Simulation summary

crystal	space group	case	method	remark	result	experimental value
MoOs₃	No. 221	-	DFT (r2SCAN)	-	calculated density 19.20 g/cm3; energy relative to competing phases 90 meV per atom; cohesive energy (E_coh) 7.46 eV per atom; density of states at the Fermi energy 0.75 per eV per atom	-
Ba3CaIr2O9	P-3m1	(01-12) surface	DFT (r2SCAN)	-	surface formation energy 0.98 J m-2	-
PrZnSn	No. 194	-	r²SCAN, for the best-conducting or the mean polarisation	above a zero of ε1 at 0.44 eV that is too damped to count	energy of the lowest-lying plasmon mode for the most conducting or the mean polarization 13.01 eV	-
Ba₉Nb₂O(CN₂)N₈	No. 2	-	DFT (r2SCAN)	-	volume per atom 20.6 A^3/atom	volume 20.44 Å³/atom (diffraction)
CsSrP	No. 129	-	HSE06 with spin-orbit coupling where it matters, averaged at 300 K	-	avg. mh* at the HSE06 level 1.09 m0	-
Cd₃TeSe₂	No. 9	temperature: 300	Boltzmann equation in r²SCAN+rVV10	-	direction-averaged lattice thermal conductivity κL at room temperature from dispersion-corrected r2SCAN 3.19 W m⁻¹ K⁻¹; lowest directional κL at room temperature (r2SCAN, phonon BTE) 3.05 W m⁻¹ K⁻¹; κL,max/κL,min at room temperature (r2SCAN, BTE) 1.09; average phonon broadening relative to mode frequency at room temperature from the BTE with the r2SCAN functional 3.16 %; wave-like tunneling fraction of the lattice thermal conductivity at room temperature from the Boltzmann transport equation with r2SCAN 4.95 %	-
CsErTe2	P63/mmc	-	HSEsol	-	low-frequency dielectric constant 11.4	-
Y₂IrGa	No. 11	-	DFT (r2SCAN)	-	r2SCAN logarithmically averaged phonon energy ħω_log 9.7 meV; clean-limit London penetration depth (r2SCAN) 80 nm; clean-limit coherence length (r2SCAN) 103 nm; superconducting gap variation over the Fermi surface (r2SCAN) 44 %; twice the first moment of the Eliashberg function α²F(ω) in r2SCAN 109 meV²	-
Mg3V2O8	Cmce	temperature: 300, mass of: Mg, mass: 65.4	Boltzmann equation in r²SCAN, with Mg's mass set to 65.4	-	relative coherence contribution to the lattice thermal conductivity at room temperature (BTE, r2SCAN, one element's mass changed) 6.00 %; four-phonon contribution to the total scattering rate of heat-carrying phonons at room temperature with one element's mass modified (BTE, r2SCAN) 4.0 %; mean free path above which phonons carry half of the heat at room temperature (Boltzmann transport equation, r²SCAN, altered mass for one element) 68.1 nm; κL along a at room temperature (BTE, r2SCAN, one element's mass modified) 7.44 W m⁻¹ K⁻¹; b-axis lattice thermal conductivity at room temperature (BTE, r2SCAN) with the atomic mass of one element changed 6.35 W m⁻¹ K⁻¹; κph ∥ c (300 K, phonon BTE, DFT-r2SCAN, modified mass for one element) 8.12 W m⁻¹ K⁻¹	-
Zn₃BeS₄	No. 121	temperature: 300	DFT (r2SCAN)	-	lattice thermal conductivity along the most conductive direction at room temperature (BTE, r2SCAN) 19.68 W m⁻¹ K⁻¹; average LTC at room temperature excluding isotope scattering, from r2SCAN Boltzmann transport calculations 20.09 W m⁻¹ K⁻¹; fractional four-phonon contribution to the inverse lifetime of heat-carrying phonons at room temperature from Boltzmann transport theory at the r2SCAN level 9.4 %; Λ at κ_cum/κL = 0.5 (r2SCAN phonon BTE, 300 K) 249.6 nm; r2SCAN phonon thermal conductivity in the a direction at room temperature from Boltzmann transport theory 18.49 W m⁻¹ K⁻¹; lattice thermal conductivity along the b axis at room temperature (BTE, r2SCAN) 18.49 W m⁻¹ K⁻¹	-
Ag₄(SO₄)Se	No. 198	-	DD-r²SCANH with spin-orbit coupling	-	minimum direct energy gap less the fundamental gap with the dielectric-dependent hybrid DD-r²SCANH 0.12 eV	-
Hf₂NbTc₃	No. 123	-	DFT (r2SCAN)	-	magnetic moment 0.00 μB/atom	-
Lu₂TeS₂	No. 71	-	AMSET without the carriers' screening of phonons (r²SCAN's bands fitted to HSE06's, with spin-orbit coupling)	-	μp at 600 K from AMSET 18 cm² V⁻¹ s⁻¹; peak thermoelectric power factor (PF) for holes calculated with AMSET at 600 K 5.5 μW/(cm K²); AMSET thermopower at 600 K for 10¹⁹ cm⁻³ hole doping 308 μV K⁻¹; maximum p-type thermoelectric figure of merit at 600 K (assumed κL) 0.23; AMSET hole mobility along the second-best axis at 600 K 10 cm² V⁻¹ s⁻¹; hole POP scattering rate at 600 K (undoped crystal) 217.9 per ps	-
α-Li₃BO₃	-	-	r²SCAN+rVV10	-	calculated density 2.22 g/cm3; energy relative to competing phases -75 meV per atom; cohesive energy (E_coh) 5.24 eV per atom	-
Li₂MgTiO₄	No. 119	-	DFT (r2SCAN)	-	theoretical smallest direct gap 2.36 eV	-
Mg₈V₅O₁₆	No. 1	-	DFT (r2SCAN)	-	calculated density 4.00 g/cm3; energy relative to competing phases 43 meV per atom; cohesive energy (E_coh) 5.65 eV per atom	-